Calculated properties

Crystal, Space group, System, Method, Remark, Result, experiment
Tl4SiS4, Cc, "Cd replacing Tl (Cd_Tl) (site 1 of 4), substituted fraction x = 1/16", r²SCAN+rVV10, -, computed largest E_g near the Fermi energy 1.007 eV; computed HOMO-LUMO energy gap ΔE_HL 0.473 eV, undoped Tl4SiS4 (phase not stated): band gap 2.2 eV
CsAuZnSe2, C2/m, -, LMBJ, -, computed largest E_g near the Fermi energy 2.596 eV; computed HOMO-LUMO energy gap ΔE_HL 2.596 eV, -
Rb2NiCl5, I4mm, "S replacing Cl (S_Cl) (site 2 of 2), substituted fraction x = 1/20", HSE, -, computed largest E_g near the Fermi energy 1.431 eV; computed HOMO-LUMO energy gap ΔE_HL 1.431 eV; M_tot per cell 5 μ_B; maximum local spin moment 0.972 μ_B, -
ordered Ga0.875Al0.125P, Cm, -, r²SCAN, -, computed largest E_g near the Fermi energy 1.005 eV; computed HOMO-LUMO energy gap ΔE_HL 1.005 eV, -
Al6PAsSb4, P1, "Se replacing P (Se_P), substituted fraction x = 1/4", optB86b-vdW, -, computed largest E_g near the Fermi energy 0.748 eV; computed HOMO-LUMO energy gap ΔE_HL 0.000 eV, -
YAG (YAG), -, "Sc replacing Y (Sc_Y), substituted fraction x = 1/12", DD-RSH-CAM, -, computed largest E_g near the Fermi energy 8.233 eV; computed HOMO-LUMO energy gap ΔE_HL 8.233 eV, undoped Y3Al5O12 (Ia-3d): band gap 6.5 eV
C40 CrSi2, P6222, -, HISS, -, computed largest E_g near the Fermi energy 1.846 eV; computed HOMO-LUMO energy gap ΔE_HL 1.846 eV, "band gap 0.4 eV (hexagonal C40, quoted from earlier experiments)"
Ga4Al4ON7, Cm, distant dopant pair, LAK, -, computed largest E_g near the Fermi energy 2.749 eV; computed HOMO-LUMO energy gap ΔE_HL 0.000 eV, -
Pb4SSeTe2, P2/m, -, HSE, -, computed largest E_g near the Fermi energy 1.007 eV; computed HOMO-LUMO energy gap ΔE_HL 1.007 eV, -
Li2CoCrO4, P2/m, "Ni substituting for Co, 1 in 8", HSE, doubtful: the result may owe much to the strain of another method's geometry, computed largest E_g near the Fermi energy 2.193 eV; computed HOMO-LUMO energy gap ΔE_HL 0.936 eV, -
thortveitite (scandium disilicate), -, "Pb replacing Sc (Pb_Sc), 25% Pb doping", HSE, -, computed largest E_g near the Fermi energy 3.643 eV; computed HOMO-LUMO energy gap ΔE_HL 0.000 eV, -
Ga2Al3As3Sb2, Imm2, -, GGA-PBEsol, -, computed largest E_g near the Fermi energy 0.668 eV; computed HOMO-LUMO energy gap ΔE_HL 0.668 eV, -
Cd2OSe, I-42d, -, HSE, -, computed largest E_g near the Fermi energy 0.839 eV; computed HOMO-LUMO energy gap ΔE_HL 0.839 eV, -
SnSTe, C2, "neutral Te vacancy, 36-atom cell", HSE, -, computed largest E_g near the Fermi energy 1.724 eV; computed HOMO-LUMO energy gap ΔE_HL 1.724 eV, -
chalcopyrite copper gallium telluride, -, at a (001) biaxial strain of +2%, GGA-PBEsol, -, computed largest E_g near the Fermi energy 0.211 eV; computed HOMO-LUMO energy gap ΔE_HL 0.211 eV, "unstrained CuGaTe2 (chalcopyrite, I-42d): band gap 1.24 eV (direct)"
In3AlP2Sb2, Pm, "Se substituting for P (next to 1 Al and 3 In), 1 in 8", HSE, -, computed largest E_g near the Fermi energy 0.487 eV; computed HOMO-LUMO energy gap ΔE_HL 0.000 eV, -
SrCeN2, R-3m, "neutral Sr vacancy defect (v_Sr), 28-site supercell", HSE, -, computed largest E_g near the Fermi energy 1.912 eV; computed HOMO-LUMO energy gap ΔE_HL 0.000 eV; M_tot per cell 2 μ_B; maximum local spin moment 0.211 μ_B, -
Tl3TiOF5, P1, -, r²SCAN+rVV10, -, computed largest E_g near the Fermi energy 3.930 eV; computed HOMO-LUMO energy gap ΔE_HL 3.930 eV, -
CdHg3ZnTe5, R3m, "Bi substituting for Te (site 4 of 5), 1 in 20", HSE, -, computed largest E_g near the Fermi energy 0.301 eV; computed HOMO-LUMO energy gap ΔE_HL 0.000 eV, -
lanthanum scandate (LaScO3), P2_1/m, -, HISS, -, computed largest E_g near the Fermi energy 6.040 eV; computed HOMO-LUMO energy gap ΔE_HL 6.040 eV, LaScO3 (Pnma): band gap 6.0 eV (onset of optical conductivity)
orthorhombic magnesium silicon nitride, Pna2_1, "Mo replacing Mg (Mo_Mg), substituted fraction x = 1/8", mTASK, -, computed largest E_g near the Fermi energy 2.215 eV; computed HOMO-LUMO energy gap ΔE_HL 1.143 eV, "undoped MgSiN2 (wurtzite-type superstructure, orthorhombic, Pna21): band gap 5.6 eV (powder, X-ray absorption and emission spectroscopy)"
Ga2SSe2, Cc, -, evGW0@r²SCAN, -, computed largest E_g near the Fermi energy 2.942 eV; computed HOMO-LUMO energy gap ΔE_HL 2.942 eV, -
Hf2Pt2S3Se5, -, "Br substituting for S (site 1 of 3) in a sheet, 1 in 9", GGA-PBEsol, -, computed largest E_g near the Fermi energy 0.312 eV; computed HOMO-LUMO energy gap ΔE_HL 0.000 eV, -
GaAl5P4As2, P3m1, -, HISS, -, computed largest E_g near the Fermi energy 2.090 eV; computed HOMO-LUMO energy gap ΔE_HL 2.090 eV, -